Calculated properties

[HSE06] WMnN2 (P63/mmc, hexagonal), Sn dopant on a W site (SnW), site fraction 1/8 (remark: doubtful: the cells may be in different spin or electronic states, so their differences needn't come from the stated change): average DOS within approximately ±0.4 eV of the Fermi level = 0.200 states/eV per atom, spin polarization P close to the Fermi level = 64.27 %, net spin magnetisation per cell = 29.98 μ_B, largest atomic spin magnetic moment = 3.784 μ_B
[PBEsol] ordered Sn0.6Ge0.1Si0.3 (R3m, rhombohedral), neutral Si vacancy (VSi) (next to 3 Si and 1 Sn), 30-site supercell (remark: doubtful: it relaxed to a cell whose proportions differ from the given one's by over 8%): average DOS within approximately ±0.4 eV of the Fermi level = 0.269 states/eV per atom
[LDA] TiCoSi (C2/m): average DOS within approximately ±0.4 eV of the Fermi level = 0.699 states/eV per atom
[HSE12s] Ga6Rh4Sr (P-6m2, hexagonal), neutral H interstitial (H_i), 33-site supercell: average DOS within approximately ±0.4 eV of the Fermi level = 0.325 states/eV per atom
[r2SCAN] CoHfSi (Pnma, orthorhombic), neutral Si self-interstitial (Si_i), 24-site supercell: average DOS within approximately ±0.4 eV of the Fermi level = 0.458 states/eV per atom
[HSE06] nine-layer rhombohedral RuBaO3, Bi dopant on a Ru site (BiRu) (site 1 of 2), site fraction 1/6: average DOS within approximately ±0.4 eV of the Fermi level = 0.326 states/eV per atom
[WC] CrZr3O (Cmcm, orthorhombic): average DOS within approximately ±0.4 eV of the Fermi level = 0.939 states/eV per atom
[r2SCAN] InAg2Mg (Fm-3m, cubic), Pt dopant on an Ag site (PtAg), site fraction 1/16 (remark: doubtful): average DOS within approximately ±0.4 eV of the Fermi level = 0.220 states/eV per atom
[r²SCAN+SOC] AlAu (P4/nmm, tetragonal): average DOS within approximately ±0.4 eV of the Fermi level = 0.254 states/eV per atom
[r²SCAN+rVV10] Al2Cu3Ti (P63/mmc, hexagonal): average DOS within approximately ±0.4 eV of the Fermi level = 0.435 states/eV per atom
[HSE06] Cu5PtCo (Cm, monoclinic): average DOS within approximately ±0.4 eV of the Fermi level = 0.271 states/eV per atom, spin polarization P close to the Fermi level = -11.88 %, largest atomic spin magnetic moment = 2.223 μ_B
[r2SCAN] ZnIr3Y2 (R-3m, rhombohedral), neutral antisite Ir on the Y sublattice (IrY), 24-site supercell: average DOS within approximately ±0.4 eV of the Fermi level = 0.750 states/eV per atom
[LDA] TaHf2S5Te (P3m1, trigonal), neutral Hf self-interstitial (Hf_i), 36-site supercell: average DOS within approximately ±0.4 eV of the Fermi level = 0.311 states/eV per atom
[r2SCAN] Pd2Ca4N (I4/mmm, tetragonal), neutral O interstitial (O_i), 35-site supercell: average DOS within approximately ±0.4 eV of the Fermi level = 0.319 states/eV per atom
[PBEsol] Si2CGe (Pmc21, orthorhombic), neutral Si vacancy (VSi) (site 2 of 4), 32-site supercell: average DOS within approximately ±0.4 eV of the Fermi level = 0.188 states/eV per atom
[r²SCAN+SOC] ordered Mg0.5Zn0.5Pd (I4/mmm, tetragonal), neutral Pd vacancy (VPd), 32-site supercell: average DOS within approximately ±0.4 eV of the Fermi level = 0.269 states/eV per atom
[LDA] V2Mo2Ge3Si5 (Amm2), Zr substituting for V (next to 3 Ge and 7 Si), 1 in 6: average DOS within approximately ±0.4 eV of the Fermi level = 0.355 states/eV per atom
[LDA] AlAuCa (P4/nmm, tetragonal): average DOS within approximately ±0.4 eV of the Fermi level = 0.471 states/eV per atom
[LDA] Ti4PbZnN2 (P-6m2, hexagonal), O dopant on a N site (ON), dopant: O, 25%: average DOS within approximately ±0.4 eV of the Fermi level = 0.591 states/eV per atom
[HSE06] CaZrFe4Si4 (P4/mmm), Ge substituting for Si (5-fold site), 1 in 16: average DOS within approximately ±0.4 eV of the Fermi level = 0.276 states/eV per atom, spin polarization P close to the Fermi level = -27.97 %, largest atomic spin magnetic moment = 1.494 μ_B
[PBEsol] MnO2 (Pnnm, orthorhombic): average DOS within approximately ±0.4 eV of the Fermi level = 0.272 states/eV per atom, largest atomic spin magnetic moment = 2.255 μ_B; vs measured: MnO2 (rutile, P42/mnm): ordered moment 2.34 μB (for Mn, neutron scattering)
[HSE06] Pd2La2Ca (P4/mbm, tetragonal): average DOS within approximately ±0.4 eV of the Fermi level = 0.708 states/eV per atom
[r2SCAN] orthorhombic CuSrO2, Mn dopant on a Cu site (MnCu), site fraction 1/8: average DOS within approximately ±0.4 eV of the Fermi level = 0.158 states/eV per atom, largest atomic spin magnetic moment = 3.341 μ_B
[OFR2] Cd2YAg (Imm2): average DOS within approximately ±0.4 eV of the Fermi level = 0.418 states/eV per atom